Simulation summary

When B1 lithium chloride (+1% biaxial strain in the (001) plane) is calculated with GGA-PBEsol, the mean electron effective mass is 0.46 electron masses.
When CoNi3V8 [Pm-3m] is calculated with SevenNet-l3i5 (machine-learned potential) (remark: without LO-TO splitting), the highest zone-center phonon frequency is 321 cm⁻¹.
When Al3AsSb2 [Imm2] (+2.4% biaxial strain in the (001) plane) is calculated with r²SCAN, the calculated smallest direct gap is 1.471 eV.
We ran SevenNet-l3i5 (machine-learned potential) on Zn2PF [P-6m2] and found that its lowest optical phonon at the zone centre (negative if imaginary) is -91.22 cm⁻¹.
We ran GGA-PBEsol on lead zirconate [P4mm] (+3.6% biaxial strain in the (100) plane, other dimensions held) and found that its mean electron effective mass is 0.36 electron masses.
When TiSiC2 [R3m] is calculated with SevenNet-l3i5 (machine-learned potential) (remark: without LO-TO splitting), the highest zone-center phonon frequency is 733 cm⁻¹.
We ran r²SCAN on Mg3Zn2CdS3Se3 [P31m] and found that its hole mass (harmonic mean over directions) is 0.404 m_e.
We ran PBEsol+D3(BJ) on LiNO3 [R-3c] and found that its volume is 9.2 Å³ per atom.
When B1 aluminum nitride is calculated with r2SCAN+D3(BJ), the volume is 8.2 Å³ per atom. As measured, AlN (P63mc) has a volume of 10.43 Å³/atom (diffraction).
When Ga2AlSb3 [Pm] (+2% uniaxial strain along [001], other dimensions held) is calculated with HSE06@PBE, the calculated smallest direct gap is 0.763 eV.
We ran GGA-PBEsol on Cd3SnTe4 [Pm-3m] (remark: without LO-TO splitting) and found that its highest zone-center phonon frequency is 123 cm⁻¹.
When Pt2GeSi [Pmc21] (on the lattice of Ni2GeSi) is calculated with GGA-PBE, the density of states within about 0.2 eV of the Fermi level is 0.200 states/eV per atom.